Simulation summary

Within r²SCAN+rVV10, Ti3AsTe3 [P63/m] is found to have a volume per atom of 25 Å^3/atom.
Within DFT (r2SCAN), Ca2In7Sn2 [C2/m, #12] is found to have a volume per atom of 27 Å^3/atom.
Ca3Mg3Zn8 [Immm, #71] was studied in DFT (r2SCAN), where its volume per atom equals 20 Å^3/atom.
K2TcBr2F4 [C2/m, #12] was studied in DFT (r2SCAN), where its volume per atom equals 21 Å^3/atom.
ZnIn2Sn [P4/mmm] was studied in DFT (r2SCAN), where its volume per atom equals 24 Å^3/atom.
CoAuSe4 [P2/m] was studied in DFT (r2SCAN), where its volume per atom equals 21 Å^3/atom.
MgAu6Ge [I4/mmm, #139] was studied in DFT (r2SCAN), where its volume per atom equals 18 Å^3/atom.
Within r²SCAN+rVV10, LaAuSb2 [I4/mmm] is found to have a volume per atom of 26 Å^3/atom. Experimentally, LaAuSb2 (P4/nmm) has a volume of 25.66 Å³/atom (diffraction).
Sc2ZnGa3 [Fmmm] was studied in DFT (r2SCAN), where its volume per atom equals 17 Å^3/atom.
Within DFT (r2SCAN), La2MnIr3P4 [P-4m2, #115] is found to have a volume per atom of 17 Å^3/atom.
Within r²SCAN+rVV10, Y2S [P4/nmm, #129] is found to have a volume per atom of 26 Å^3/atom.
Within r²SCAN+rVV10, C8H8O [P2_1/c, #14] is found to have a volume per atom of 9 Å^3/atom.
KTl2AsI6 [R3, #146] was studied in r²SCAN+rVV10, where its volume per atom equals 42 Å^3/atom.
LaZrAsO [P4/nmm, #129] was studied in DFT (r2SCAN), where its volume per atom equals 21 Å^3/atom.
Within DFT (r2SCAN), PrOs2 [Fd-3m] is found to have a volume per atom of 19 Å^3/atom. Experimentally, it has a volume of 18.75 Å³/atom (diffraction).
Within DFT (r2SCAN), ScHf2InC [P4/mmm, #123] is found to have a volume per atom of 18 Å^3/atom.